Compound, Space group, System, observed, Method, Result
gamma-silicon nitride, -, -0.8% biaxial strain in the (001) plane, "unstrained Si3N4 (P63/m): volume = 10.39 Å³/atom (150 K, diffraction)", PET-OMat-S (machine-learned potential), atomic volume 8.3 Å^3/atom
Ga₄Cr, Immm, on the lattice of MoGa4, -, WC, net magnetic moment μ 0.58 μB/atom
Zn₃HgSe₂Te₂, P3m1, -, -, PET-OMAD-S (machine-learned potential), bulk modulus B0 50 GPa
Pb₂Pd, I4/mcm, -, "a = 6.84, c = 5.82 Å (CuAl2 type (C16))", DFT (PBEsol), unit-cell edge length a 6.877 Å; c-axis lattice parameter 5.815 Å; crystal density 12.58 g cm⁻³; average distance from each atom to its closest neighbor 2.941 Å; shortest center-to-vertex distance in the Pb coordination polyhedron 2.957 Å; largest Pb–ligand distance in the first coordination shell 3.669 Å
Ho2V6Ni6P7, P-6, -, -, DFT (PBE), atomic volume 13.2 Å^3/atom
Pb₂LuAsSe₆, P4/mmm, -, -, SevenNet-0 (machine-learned potential), E_f -0.40 eV/atom
lanthanum lutetium oxide, P3m1, -1.6% biaxial strain in the (0001) plane, "unstrained LaLuO3 (perovskite, Pnma): optical gap = 5.6 eV", HSE06@PBE, computed smallest valence-to-conduction band gap at the same k-point 6.195 eV
Cu2InGaO4, P-3m1, -, -, DFT (PBE), wavenumber of the lowest-lying optical phonon at the Brillouin zone centre (negative if imaginary) 42.94 cm^-1
cubic potassium germanium iodide, -, -, -, WC, conduction-band effective mass 0.08 m₀
ordered Ga₀.₅Al₀.₅Sb, Cm, +1.5% uniaxial strain along [010], -, DFT (PBE), strain energy per atom 1.447 meV/atom; uniaxial stress (tension positive) 1.107 GPa
Ni₂PdPt, C2/m, -, -, MACE-MPA-0 (machine-learned potential), atomic volume 13.5 Å^3/atom
GeSb₂SeTe₃, -, "free-standing 2D crystal, +3.6% uniaxial strain in its plane, at right angles to a shortest lattice vector", -, DFT (PBEsol), computed smallest valence-to-conduction band gap at the same k-point 0.573 eV
potassium niobate, R3̄, -, -, DFT (PBE), computed E_gap 4.00 eV
InAsO4, P3121, -, -, MACE-MPA-0 (machine-learned potential), atomic volume 17.3 Å^3/atom
Pd2TiNiGe2, P-6m2, -, -, DFT (PBEsol), atomic volume 14.2 Å^3/atom
rock-salt magnesium selenide, Fm3̄m, -, "formation enthalpy = -272 kJ/mol (NaCl type (B1), 298 K)", PET-OMAD-S+D3(BJ) (machine-learned potential), E_f -1.30 eV/atom